{"formula": "RbCuZrS3", "sg": "Cmcm", "xc": "HSE", "computed electronic band gap [eV]": 1.50, "observed": "band gap = 1.44 eV (diffuse reflectance)"}
{"formula": "tetragonal LiAlS2", "sg": "I-42d", "xc": "G0W0 with the Bethe-Salpeter equation (from r2SCAN)", "computed optical gap E_opt from G_0W_0 plus the Bethe-Salpeter equation [eV]": 5.27, "lowest direct exciton energy (G0W0+BSE) [eV]": 5.27, "computed Eb of the optical-gap exciton [eV]": 0.28}
{"formula": "colquiriite LiCaAlF6", "xc": "GGA-PBE", "E_f [eV per atom]": -3.57}
{"formula": "tetragonal Re2MnB2", "sg": "P4/mbm", "xc": "r²SCAN", "V/N [Å^3/atom]": 10.4}
{"formula": "tetragonal LiRe4O12", "sg": "I4/mmm", "xc": "r²SCAN", "magnetization M [Bohr magnetons per atom]": 0.00}
{"formula": "hexagonal NaNb3Se6", "sg": "P-62m", "xc": "r²SCAN", "remark": "the magnetic order is undecided", "magnetization M [Bohr magnetons per atom]": 0.00}
{"formula": "orthorhombic ZnTiN2", "sg": "Pmc21", "xc": "r²SCAN", "crystal density [g/cm³]": 4.91, "cohesive energy per atom [eV per atom]": 4.99}
{"formula": "cubic Co2NbSn", "sg": "Fm-3m", "case": "double counting: fixed, kelvin: 600", "xc": "PBEsol+DMFT at 600 K with a fixed double counting, paramagnetic", "energy gap from paramagnetic DMFT [eV]": 0.0, "DMFT mass renormalization": 1.9, "Sommerfeld coefficient γ per formula unit from DMFT [mJ/(mol K²)]": 30.7, "largest dynamically screened local magnetic moment along a single axis in the paramagnetic phase (DMFT) [μ_B]": 0.6, "largest instantaneous local magnetic moment along one axis from DMFT [μ_B]": 1.70}
{"formula": "rhombohedral MnB2", "sg": "R-3m", "xc": "r²SCAN", "shear modulus μ [GPa]": 185, "Young modulus [GPa]": 417}
{"formula": "tetragonal SrZnSb2", "sg": "I4/mmm", "xc": "r²SCAN", "magnetization M [Bohr magnetons per atom]": 0.00}
{"formula": "tetragonal HfFe2Si2", "sg": "I4/mmm", "case": "treated as non-magnetic", "xc": "r²SCAN", "crystal density [g/cm³]": 8.62, "cohesive energy per atom [eV per atom]": 5.44, "density of states at the Fermi level [per eV per atom]": 0.488}
{"formula": "cubic Gd3Mg4Ag8", "sg": "Fm-3m", "xc": "r²SCAN", "computed electronic band gap [eV]": 0.00}
{"formula": "hexagonal Li3Bi", "sg": "P63/mmc", "xc": "r²SCAN", "E_f [eV per atom]": -0.63, "observed": "Li3Bi (Fm-3m): formation enthalpy = -230 kJ/mol"}
{"formula": "orthorhombic Gd2TeS2", "sg": "Immm", "xc": "r²SCAN", "crystal density [g/cm³]": 5.36, "energy above the lowest-energy combination of other phases [meV atom⁻¹]": 6, "cohesive energy per atom [eV per atom]": 5.37}
{"formula": "BrF", "sg": "P21", "xc": "r2SCAN+rVV10", "E_f [eV per atom]": -0.55}
{"formula": "monoclinic Sn2P2S6", "sg": "C2/c", "xc": "r2SCAN+rVV10", "magnetization M [Bohr magnetons per atom]": 0.00}